Simulation summary

| crystal | space group | case | measured | method | result |
|---|---|---|---|---|---|
| delta-TiH$_2$ (111) | - | 15.2 Å slab | bulk TiH2 (Fm-3m): band gap = 0 eV (metallic, no gap) | r²SCAN | computed band gap 0.00 eV |
| PdMnYSi$_2$ (100) | I-4m2, No. 119 | 4.0 Å slab | - | optB88-vdW | magnetic moment 0.72 μB/atom |